According to r2SCAN+D3(BJ)-ATM, rhombohedral Sb (#166) has a volume of 30.7 Å3/atom. In experiments on it, the volume is 30.20 Å³/atom (diffraction).
According to r2SCAN+D3(BJ), SiSe2 (C222) has a volume of 24.7 Å3/atom. As measured, SiSe2 (Ibam) has a volume of 28.25 Å³/atom (diffraction).